Simulation summary

Ag1 Au4 In2 Sn1 [#25], -0.75% uniaxial strain along [100] / GGA-PBEsol / electronic DOS in a window of about ±0.2 eV centered on the Fermi energy 0.321 states/eV per atom / strain energy per atom 0.120 meV per atom / applied uniaxial stress (σ > 0 for tension) -0.310 GPa
Nb1 Pd1 S6 Ta1 [#8], +0.75% uniaxial strain along [010] / PBE+D3(BJ) / electronic DOS in a window of about ±0.2 eV centered on the Fermi energy 0.155 states/eV per atom / strain energy per atom 0.477 meV per atom / applied uniaxial stress (σ > 0 for tension) 1.238 GPa
1T-platinum ditelluride / PBE+D3(BJ) / electronic DOS in a window of about ±0.2 eV centered on the Fermi energy 0.434 states/eV per atom / Drude plasma energy ħω_p averaged over directions 5.024 eV / intraband plasma frequency ωp (E ∥ ab) 5.215 eV / Drude plasma energy ħω_p along the c axis 4.620 eV / orientationally averaged ρλ figure of merit 15.27 10⁻¹⁶ Ω m² / bulk resistivity × MFP, basal plane 14.72 10⁻¹⁶ Ω m²; vs experiment: plasma energy 3.43 eV (in the basal plane, at 10 K, from infrared reflectivity, on a single crystal), plasma energy 3.43 eV (in the basal plane, 10 K, Drude-Lorentz fit to infrared conductivity)
In4 Mo1 [#71], at 2 GPa / GGA-PBEsol / electronic DOS in a window of about ±0.2 eV centered on the Fermi energy 0.623 states/eV per atom / spin polarization ratio near the Fermi energy -3.74 % / largest on-site spin moment 0.881 μ_B
Fe1 Mn1 O3 [#161], at 3 GPa / GGA-PBE / electronic DOS in a window of about ±0.2 eV centered on the Fermi energy 0.643 states/eV per atom / spin polarization ratio near the Fermi energy -40.89 % / largest on-site spin moment 3.825 μ_B
Al4 Co1 Rh2 Ru1 [#99], -2.25% biaxial strain in the (001) plane / GGA-PBEsol / electronic DOS in a window of about ±0.2 eV centered on the Fermi energy 0.282 states/eV per atom / strain energy per atom 16.36 meV per atom / average in-plane normal stress (+ tensile, − compressive) -9.363 GPa
hcp palladium [#194] / GGA-PBE / electronic DOS in a window of about ±0.2 eV centered on the Fermi energy 2.458 states/eV per atom / Fermi velocity averaged over the Fermi surface 2.133 10⁵ m/s
Al2 P3 Sc1 [#187] / GGA-PBEsol / electronic DOS in a window of about ±0.2 eV centered on the Fermi energy 0.197 states/eV per atom
ordered Ta0.5Nb0.5As0.5P0.5 [#25] / GGA-PBEsol (remark: doubtful) / electronic DOS in a window of about ±0.2 eV centered on the Fermi energy 0.106 states/eV per atom
α-MoB2 [P6/mmm], -1% biaxial strain in the (0001) plane / GGA-PBEsol / electronic DOS in a window of about ±0.2 eV centered on the Fermi energy 0.480 states/eV per atom / Fermi velocity averaged over the Fermi surface 6.575 10⁵ m/s / strain energy per atom 2.878 meV per atom / average in-plane normal stress (+ tensile, − compressive) -5.207 GPa
purple gold (AuAl2) / GGA-PBE / electronic DOS in a window of about ±0.2 eV centered on the Fermi energy 0.304 states/eV per atom / Fermi velocity averaged over the Fermi surface 10.89 10⁵ m/s
Ni2 S1 Sc2 Sn1 [#160], -1% biaxial strain in the (0001) plane / GGA-PBEsol (remark: doubtful) / electronic DOS in a window of about ±0.2 eV centered on the Fermi energy 0.142 states/eV per atom
Cd2 S3 Sr1 [#65] / GGA-PBEsol / electronic DOS in a window of about ±0.2 eV centered on the Fermi energy 0.153 states/eV per atom
Hf5 Nb3 [#6] / r²SCAN / electronic DOS in a window of about ±0.2 eV centered on the Fermi energy 1.008 states/eV per atom
Se5 Ta1 V1 [#107] / GGA-PBE / electronic DOS in a window of about ±0.2 eV centered on the Fermi energy 0.571 states/eV per atom / spin polarization ratio near the Fermi energy 35.41 % / largest on-site spin moment 0.912 μ_B
RuFeCSe [Pmn21], on the lattice of RuFeCS / GGA-PBEsol / electronic DOS in a window of about ±0.2 eV centered on the Fermi energy 0.648 states/eV per atom / spin polarization ratio near the Fermi energy -11.51 % / largest on-site spin moment 0.593 μ_B